formula & space group & case & method & result & lab value \\
\hline
Hf2MoCN2 & P3m1 & - & PBE+rVV10L & cell volume per atom 11.4 Å^3/atom & - \\
NbWCo4 & P-6m2 & - & SevenNet-l3i5 (machine-learned potential) & cell volume per atom 12.4 Å^3/atom & - \\
Ni6BSi2 & P-62m & - & GGA-PBEsol & cell length a 6.079 Å; lattice constant c 2.813 Å; mass per unit volume 7.730 g/cm3; average nearest-neighbor distance 2.214 Å; minimum distance from Si to its nearest neighbors 2.340 Å; maximum first-shell Si–neighbour separation r$_{max}$ 2.349 Å & a = 6.105, c = 2.895 Å (Fe2P type) \\
S1 Te1 W1 & R3m, #160 & at 2 GPa & TASK & calculated VBM–CBM gap 0.65 eV & - \\
Ge1 Pd1 Pt1 Si1 & Pmn2$_{1}$, #31 & - & GGA-PBE & cell volume per atom 16.1 Å^3/atom & - \\
Ga1 In1 N2 & Pna2$_{1}$, #33 & - & PET-OMAD-S (machine-learned potential) & structural energy difference relative to the P$\bar{6}$m2 form -287.5 meV/atom & - \\
Cd1 Mn1 Se2 & R$\bar{3}$m, #166 & +2.4% biaxial strain in the (0001) plane & DFT-LDA & calculated VBM–CBM gap 0.00 eV & - \\
α-sodium trioxovanadate(V) & C2/c, #15 & -2% biaxial strain in the (001) plane & rSCAN & calculated VBM–CBM gap 3.46 eV & unstrained NaVO3 (C2/c): band gap 3.1 eV (powder, 295 K, diffuse reflectance) \\
Al2 N1 P1 & P3m1, #156 & - & PET-MAD-S 1.6 (machine-learned potential) & stiffness matrix element C44 60.87 GPa; ν$_{VRH}$ 0.269; empirical Vickers hardness estimate 10.07 GPa; longitudinal sound speed in the polycrystalline material 8.752 km s⁻¹; transverse sound velocity v$_{t}$ of the polycrystalline aggregate 4.918 km s⁻¹; Θ$_{D}$ (elastic) 662.1 K & - \\
Mg1 O8 Zn7 & Pm, #6 & - & GGA-PBEsol & cell length a 5.575 Å; unit cell dimension b 3.230 Å; lattice constant c 10.69 Å; mass per unit volume 5.345 g/cm3; average nearest-neighbor distance 1.971 Å; conventional unit cell angle β 100.2 ° & - \\
Pt1 Ru1 Ta1 Ti1 & Pmmm, #47 & - & PET-OMat-S (machine-learned potential) & Voigt–Reuss–Hill shear modulus 73.85 GPa; Young's modulus E in the Hill approximation 199.0 GPa; ν$_{VRH}$ 0.347; longitudinal sound speed in the polycrystalline material 4.775 km s⁻¹; transverse sound velocity v$_{t}$ of the polycrystalline aggregate 2.310 km s⁻¹; Θ$_{D}$ (elastic) 308.4 K & - \\
WC-type molybdenum mononitride & - & +1.6% biaxial strain in the (0001) plane & GGA-PBEsol & mean density of states in a window of roughly ±0.2 eV centred on E$_{F}$ 0.543 states/eV per atom; mean Fermi speed 6.213 10⁵ m/s; ΔE vs. the undeformed cell 10.10 meV/atom; mean in-plane stress σ$_{∥}$ (positive = tensile) 10.22 GPa & - \\